DFT results

Calculations on Al2Ni (Fm-3m) with PET-OMat-S (machine-learned potential) yield a mean atomic volume of 15.2 Å³ per atom.

Calculations on AlIn6P6Sb (R3m) with DFT (PBEsol) yield a mean atomic volume of 25.8 Å³ per atom.

With r2SCAN meta-GGA, we obtain for Sn3Pt4Ti4Si (Amm2) a mean atomic volume of 19.0 Å³ per atom.

With r2SCAN+D3(BJ), we obtain for carbon dioxide (P42/mnm) (pressurized to 4 GPa) a mean atomic volume of 11.3 Å³ per atom. When CO2 (Pa-3) at ambient pressure is measured, the volume is 14.82 Å³/atom (150 K, diffraction).

Calculations on RhCoTa10 (I4/mmm) with vdW-DF2 yield a mean atomic volume of 18.3 Å³ per atom.

With HSE12, we obtain for CdCa2NSb (P4/mmm) a mean atomic volume of 21.5 Å³ per atom.

Calculations on CdZnCuMgSe4 (I-4) (pressurized to 4 GPa) with HSE06 hybrid DFT yield a mean atomic volume of 23.1 Å³ per atom.

Calculations on BaHOBr (P63mc) with r2SCAN meta-GGA yield a mean atomic volume of 23.8 Å³ per atom.